| crystal | space group | case | method | average volume per atom [Å³/atom] | experiment |
|---|---|---|---|---|---|
| ordered Ge0.5Sn0.5S0.5Te0.5 | P4/mmm | under 3 GPa pressure | MACE-MPA-0 (machine-learned potential) | 25 | - |
| Mn3PtN | R-3m | under biaxial strain of +1% in the (10-10) plane | PBEsol | 11 | unstrained Mn3PtN (Pm-3m): volume 12.53 Å³/atom (diffraction) |